First-principles data

Formula, Symmetry, System, measured, Functional, Remark, Theoretical band gap [eV]
K2TeCl4I2, "I4/m, No. 87", -, -, PBEsol, -, 1.97
AgSrF4, "I4/mcm, No. 140", -, -, r²SCAN+SOC, -, 0.00
silver(I) arsenate, "P-43n, No. 218", "+3% biaxial strain in (001), no Poisson relaxation", "unstrained Ag3AsO4 (P-43n): band gap 1.55 eV (powder, diffuse reflectance)", r2SCAN, doubtful: the gap is so narrow that the bands may be crossed or inverted, 0.12
HgNa2O2, "I4/mmm, No. 139", "ε = -1.5% along [100], all other strain components zero", -, B3LYP, -, 3.29
magnesium peroxide, "Pa-3, No. 205", -, "MgO2 (Pa-3): optical gap 4.41 eV (nanostructure, UV-Vis absorption)", LDA, -, 4.08
LaZrBi, P4/nmm, -, -, HSE06, -, 0.00
InSc2Sb, "R-3m, No. 166", -, -, HSE06, -, 0.00
Sn2SrSb2, "R-3m, No. 166", in the unit cell of SrAl2Sb2, -, HSE06, -, 0.00
CdHgZn2S4, R3m, -, -, HISS, -, 2.08
Ta3Nb3As3Sb2P, C2, at 6 GPa, -, r2SCAN, -, 0.00
Mn2CoSn, F-43m, -, -, HSE03, -, 0.00
ordered PtSe1.5Te0.5, "P3m1, No. 156", +2% axial strain in the [1-100] direction, -, rVV10, -, 0.00
Mo3ZrSe2Te6, "P3m1, No. 156", -, -, BEEF-vdW, -, 0.00
BeRb4As2, "R-3m, No. 166", in the unit cell of Cs4BeAs2, -, GAM, -, 0.31
Bi2Au3Rb2Cs, "R-3m, No. 166", -, -, HSE06, -, 1.46
Y3As2Bi, P-3m1, -0.8% biaxial strain in the (0001) plane, -, r2SCAN, -, 0.00
Zn2CdBeS4, "R3m, No. 160", -1.5% biaxial strain parallel to (0001), -, DSH, -, 3.28
germanium(IV) nitride, "I-43d, No. 220", -, -, r2SCAN, -, 2.34
AuPtRhSc, "Pmmm, No. 47", -, -, HSE06, -, 0.00
ordered Cd0.75Zn0.25S0.25Te0.75, "P3m1, No. 156", -, -, r2SCAN, -, 0.74
rock-salt tantalum monocarbide, -, shear strain of +1.5% between the [001] and [110] directions, -, r2SCAN, -, 0.00
BaCu2In, R-3m, -, -, HSEsol+SOC, -, 0.00
Zn3BeTe4, "P-4m2, No. 115", -1.2% biaxial strain parallel to (100), -, PBEsol, -, 1.65
Ta3In, P4/mmm, -, -, HSE12, -, 0.00
ordered Cs0.5Rb0.5Mg0.5Cd0.5P, "Pmm2, No. 25", -, -, HSE06, -, 1.55
ZrTaC, R3m, on the lattice of TiTaC, -, r2SCAN, -, 0.00
ordered AgGaS0.5Se1.5, "R3m, No. 160", in the unit cell of In2Ga2SSe3, -, HSE06+D3(BJ), -, 0.00
CaSn2S3, I4/mmm, -, -, r²SCANh, doubtful, 0.70
Au2Rb3I, "Immm, No. 71", -, -, rev-vdW-DF2, -, 2.79
SnPb5Te6, "C2/m, No. 12", +1.5% biaxial strain parallel to (100), -, HISS, -, 0.90
CoTiSi, "P6_3mc, No. 186", -, -, r²SCAN-L, -, 0.00
Mg5In, "P4/mmm, No. 123", -, -, BEEF-vdW, -, 0.00